ordered Ga₁.₅Al₀.₅O₃ in No. 146; r2SCAN+rVV10 (remark: doubtful: it includes the strain energy of another functional's geometry); formation energy: -2.47 eV/atom
ordered Zn₀.₂₅Cd₀.₇₅S in No. 215, Cl substitutional on S (ClS), on 1 of 16 sublattice sites; DFT-PBE; a-axis length: 5.849 angstrom; mean dopant-site bond length (CN = 4): 2.776 angstrom; per-atom volume change ΔV/V_0: 2.173 %
Ca2CuO2Cl2 in I4/mmm, (100) surface, 5.7 Å film; MACE-MPA-0 (machine-learned potential); γ_surf: 0.89 J/m²
silver subfluoride (Ag₂F), (10-10)-oriented surface, 5.1 Å thick layer; MACE-MPA-0 (machine-learned potential); γ_surf: 0.48 J/m²
rock-salt MgS, (001)-oriented surface, 7.8 Å thick layer; DFT (LDA); ionization potential (IP): 5.93 eV
BaSrBi₅Sb in No. 123; DFT-PBEsol; V/N: 31.4 Å^3/atom
HfZrTiN₃ in No. 44, (010)-oriented surface, 9.0 Å thick layer; DFT (LDA); computed bandgap: 0.00 eV
LiBa₃Ru₂O₉ in No. 194; DFT-PBE (remark: not the ground state); a-axis length: 5.827 angstrom; length of lattice vector c: 14.33 angstrom [expt.: a = 5.782, c = 14.149 Å (293 K, diffraction)]
Fe2SbAsS2 in Pc; DFT-PBE; shear modulus (VRH average): 100.9 GPa; Hill Young's modulus E_H: 239.7 GPa; Poisson's ratio ν_H in the Hill approximation: 0.188; polycrystalline longitudinal elastic wave velocity v_l: 6.322 km/s; transverse sound velocity v_t of the polycrystalline aggregate: 3.920 km/s
ordered Hf₀.₅Ti₀.₅Ge in No. 38, (010)-oriented surface, 7.6 Å thick layer; DFT-PBEsol; mean nearest-neighbour distance: 2.668 angstrom; separation of the film's two opposite outermost atomic planes: 5.985 angstrom; closest atom–atom distance: 2.607 angstrom
GaAl₂P₂As in No. 156, (11-20)-oriented surface, 7.8 Å thick layer; revPBE+D3(BJ) (remark: doubtful: it includes the strain energy of another functional's geometry); γ_surf: 1.14 J/m²
CdAs₂O₆ in No. 162, (11-20)-oriented surface, 7.3 Å thick layer; DFT-PBEsol; γ_surf: 1.16 J/m²